DFT results

[DFT-PBE] trigonal YAlN2(11-20) slab (P3m1, No. 156), 6.9 Å film (remark: doubtful: it includes the strain energy of another functional's geometry): γ_surf = 0.80 J/m²
[DFT-PBEsol] CdCl2 (cadmium dichloride), V_Cl^{×} in a sheet, under +0.8% of biaxial strain in its plane, 36-atom cell: M_tot per cell = 1 Bohr magnetons, largest single-site spin moment (m_max) = 0.070 Bohr magnetons
[DFT (LDA)] Mg3Sn, slab cut parallel to the (0001) plane, about 10 Å thick, with In for the outermost Mg: average nearest-neighbour interatomic distance = 3.049 Å, thickness d from the bottommost to the topmost atom = 8.017 Å, nearest-neighbour separation between a substitutional atom and the host film = 3.099 Å
[DFT-PBEsol] strontiofluorite (strontium difluoride), (3 1 1)-oriented surface, 10.4 Å film: electron affinity = 1.46 eV
[r2SCAN+D3(BJ)] rock-salt lithium chloride(0 0 1) slab (Fm-3m, No. 225), 7.7 Å film: theoretical E_g = 6.70 eV; vs expt.: bulk LiCl (NaCl structure, Fm-3m): band gap 9.4 eV
[DFT-PBEsol] orthorhombic YNbB4 (Pmmm, No. 47), Y_Nb^{×}, 24-atom cell: mean radial displacement of the defect's first coordination shell (positive outward) = 0.042 Å, maximum host-atom displacement Δr_max = 0.048 Å
[revTPSS] wurtzite CdS (P63mc), (10-10) surface, 14.3 Å film (remark: doubtful: it includes the strain energy of another functional's geometry): γ_surf = 0.32 J/m²
[MACE-MPA-0+D3(BJ) (machine-learned potential)] monoclinic ordered GaTe0.25Se0.75 (Cm, No. 8), two-dimensional crystal, 2 layers: cleavage energy = 0.35 J/m²
[DFT-r2SCAN] tetragonal LaScGe(1 0 0) slab (I4/mmm, No. 139), 6.5 Å film: average nearest-neighbour interatomic distance = 2.961 Å, film thickness t from the outermost nuclear positions = 4.940 Å, shortest interatomic contact = 2.793 Å
[DFT-PBE] CaCuAlSb2 (P3m1), (11-20) surface, 6.6 Å film (remark: doubtful: it includes the strain energy of another functional's geometry): γ_surf = 0.51 J/m²
[DFT-PBE] CaRh2 (Fd-3m), neutral Rh vacancy, 24-atom cell, Ca-rich: defect formation energy = 0.75 eV
[rSCAN] trigonal Ti8Al2C3N3 (P3m1, No. 156) (remark: doubtful: it includes the strain energy of another functional's geometry): ΔE_f = -1.32 eV atom⁻¹
[DFT-PBEsol] tetragonal Sr4As2O (I4/mmm, No. 139), Ge_As, 1 in 10: M_tot per cell = 0.999 Bohr magnetons, largest single-site spin moment (m_max) = 0.219 Bohr magnetons
[PET-MAD-S 1.6 (machine-learned potential)] triclinic InGa3P3As (P1, No. 1), V_Ga^{×} (site 3 of 3), 32-atom cell, from the pure elements: defect formation energy = 4.30 eV
[DFT-r2SCAN] rhombohedral Ta4C3 (R3m, No. 160), Cl_C (site 1 of 3), 1 in 12: density of states within about 0.4 eV of the Fermi energy = 0.353 states/eV per atom
[DFT-PBE] orthorhombic TiTaAl2(1 1 0) slab (Pmmm, No. 47), 4.6 Å film: WF = 4.68 eV
[rSCAN] trigonal SnSi5 (P3m1, No. 156), Ga_Si (site 1 of 5), 1 in 20: theoretical widest band gap in the vicinity of the Fermi level = 0.278 eV, theoretical E_gap (HOMO-LUMO) = 0.000 eV
[DFT-r2SCAN] moganite (SiO2) (C2/c): shortest interatomic contact = 1.611 Å
[DFT-PBEsol] orthorhombic ZrTa(0 1 0) slab (Cmmm, No. 65), 11.9 Å film: average nearest-neighbour interatomic distance = 2.854 Å, film thickness t from the outermost nuclear positions = 9.932 Å, shortest interatomic contact = 2.696 Å
[r2SCAN+D3(BJ)] demicheleite-(I) (bismuth thioiodide), Cl_I, 1 in 8: a-axis length = 8.551 Å, unit-cell parameter b = 4.151 Å, cell parameter along the c axis = 10.33 Å, average of the 2 shortest interatomic distances from the doping site = 2.880 Å, ΔV_atom/V_atom = -1.740 %
[DFT-PBE] LiBaBi (P-62m), Cd substituting for Li, 11.1% Cd: a-axis length = 8.410 Å, cell parameter along the c axis = 5.083 Å, average of the 12 shortest interatomic distances from the doping site = 3.640 Å, ΔV_atom/V_atom = 0.614 %
[PBE+D3] cubic gallium mononitride, N_i^{×}, 32-atom cell, N-rich (remark: doubtful: it includes the strain energy of another functional's geometry): defect formation energy = 5.51 eV
[DFT-PBE] B3 aluminium arsenide(1 1 0) slab, 10.0 Å film (remark: doubtful: it includes the strain energy of another functional's geometry): γ_surf = 0.76 J/m²
[PBE+D3(BJ)] Hf3ZrS8 (P-3m1), neutral S vacancy (site 1 of 4), 36-atom cell: theoretical E_gap (HOMO-LUMO) = 0.000 eV
[DFT-PBEsol] trigonal ordered Sn0.5Ge0.5 (P3m1, No. 156), In_Sn (site 2 of 3), 1 in 12: density of states within about 0.4 eV of the Fermi energy = 0.158 states/eV per atom
[SevenNet-0 (machine-learned potential)] scheelite-type yttrium chromate(V): atomic volume = 12.2 A^3/atom; vs expt.: YCrO4 (I41/amd): volume 13.17 Å³/atom (diffraction)
[DFT-PBE] cubic Ni4TiSiO8 (F-43m, No. 216): largest single-site spin moment (m_max) = 1.560 Bohr magnetons
[PBE+D3(BJ)] monoclinic NbSnS2Se2 (Cm, No. 8), two-dimensional crystal, 1 layer (remark: doubtful): WF = 5.32 eV
[DFT-r2SCAN] orthorhombic AgTaS3 (Cmcm, No. 63), Mo_Ta, 1 in 6: substitution energy E_sub = 2.12 eV
[rVV10] trigonal Ge7C (P3m1, No. 156) (remark: doubtful): density of states within about 0.4 eV of the Fermi energy = 0.159 states/eV per atom
[DFT-PBEsol] monoclinic Pt4InSb(0 1 0) slab (C2/m, No. 12), 4.0 Å film: density of states within about 0.2 eV of the Fermi energy = 0.530 states/eV per atom
[DFT-PBE] hexagonal indium mononitride: atomic volume = 16.1 A^3/atom; vs expt.: volume 15.39 Å³/atom (diffraction)